Computed values

| Compound | Symmetry | System | lab value | Theory | Result |
|---|---|---|---|---|---|
| Ca$_{2}$AsI | R$\bar{3}$m | - | - | diffusion Monte Carlo on cohesion (with LDA's fixed nodes, against r2SCAN+rVV10) | correction by diffusion Monte Carlo to the cohesive energy -0.24 eV per atom |
| AlCoSi | P2$_{1}$/m | - | - | r2SCAN | density 4.71 g/cm³; energy above competing phases 67 meV/atom; cohesive energy 4.69 eV/atom; states at Fermi level 0.49 per eV per atom |
| A15 Mo$_{3}$Ge(210) surface | - | - | - | r2SCAN | work function 4.42 eV |
| GaTi4N3 | P63/mmc | - | - | r2SCAN | density 5.64 g/cm³; energy above competing phases -19 meV/atom; cohesive energy 6.15 eV/atom; states at Fermi level 0.17 per eV per atom |
| GaV$_{3}$N | Cmcm | spin-unpolarized | - | r2SCAN | shear modulus 87.6 GPa; Young's modulus 230 GPa |
| V$_{5}$Ti(122) surface | P$\bar{1}$ | - | - | r2SCAN | surface energy 2.06 J/m2 |
| La3FeInS7 | P63 | - | - | HSE06 | theoretical least direct gap 2.93 eV |
| V$_{8}$Pt$_{2}$O$_{15}$(10$\bar{2}$) surface | C2/c | - | - | r2SCAN | surface energy 1.14 J/m2 |
| KFe$_{2}$Al$_{3}$Si$_{2}$O$_{12}$H$_{2}$ | P1 | - | - | r2SCAN | energy of formation -2.53 eV/atom |
| potassium sodalite (Al$_{3}$K$_{4}$Si$_{3}$O$_{12}$Cl) | - | - | - | r2SCAN | volume 17.4 Å³/atom |
| MgSnO3 | Pm-3m | - | - | r2SCAN | energy of formation -1.66 eV/atom |
| InScTe$_{3}$ | Cmc2$_{1}$ | - | - | optB86b-vdW | energy of formation -0.74 eV/atom |
| V$_{8}$N(001) surface | P4$_{2}$/mnm | - | - | r2SCAN | work function 3.66 eV |
| Rh$_{10}$FeB$_{3}$ | Fm$\bar{3}$m | - | - | r2SCAN | bulk modulus 256 GPa |
| CrB-type PtTh | - | - | - | PBEsol | bulk modulus 136 GPa |
| Cu3SiO4 | P4/n | - | - | r2SCAN+U | bulk modulus 140 GPa |
| In$_{7}$Pt$_{2}$Nd(100) surface | I4/mmm | - | - | r2SCAN+rVV10 | surface energy 1.16 J/m2 |
| In$_{2}$PbO$_{5}$ | Cmcm | - | - | r2SCAN+rVV10 | energy of formation -1.51 eV/atom |
| spinel Cr$_{2}$ZnSe$_{4}$ | - | - | ordered moment 3 μB (for Cr, 4.2 K), saturation moment per atom 0.8571 μB (spinel, 2 K, magnetisation) | r2SCAN | largest atomic moment 2.92 μB; magnetisation 0.48 T; lead of parallel spins over the best other order 9 meV per magnetic atom |
| LaPtCuGe2 | P4/nmm | - | - | r2SCAN | energy of formation -0.83 eV/atom |
| NiHo6Se5 | C2/m | - | - | r2SCAN | bulk modulus 68 GPa |
| ScZn3 | P63/mmc | - | - | r2SCAN+rVV10 | density 6.30 g/cm³; energy above competing phases 29 meV/atom; cohesive energy 2.64 eV/atom; states at Fermi level 0.41 per eV per atom |
| CuZr$_{2}$GeSi$_{3}$(061) surface | Cmcm | - | - | r2SCAN | work function 4.55 eV |
| Mg$_{2}$CaAs$_{2}$ | P$\bar{3}$m1 | - | - | HSE06 | Young's modulus 95 GPa; shear modulus 39 GPa; bulk modulus 54 GPa; universal index of elastic anisotropy 0.040 |
| MgBa$_{4}$Si$_{2}$N$_{6}$ | Fddd | - | - | HSE06 | theoretical least direct gap 2.73 eV |
| trigonal Ti$_{5}$Na$_{4}$O$_{12}$ | - | - | - | r2SCAN | net moment 0.00 μB/atom |
| GaBeCuSe$_{3}$(112) surface | Cm | - | - | r2SCAN | surface energy 0.46 J/m2 |
| SnHgLi$_{2}$Se$_{4}$(211) surface | I$\bar{4}$2m | - | - | r2SCAN+rVV10 | surface energy 0.56 J/m2 |
| GaCr$_{5}$(110) surface | Cmmm | - | - | r2SCAN | surface energy 2.36 J/m2 |
| Ti10Sn3Sb3 | P-62m | (10-10) surface | - | r2SCAN | work function 4.44 eV |
| TiPbO$_{4}$ | I4$_{1}$md | - | - | r2SCAN+DMFT at 600 K | share of one kind of magnetic ion in the states at the poorer edge of the gap by DMFT 0.00 % |
| Rh$_{7}$Tb$_{3}$Si$_{4}$(111) surface | C2/m | - | - | r2SCAN | surface energy 1.77 J/m2 |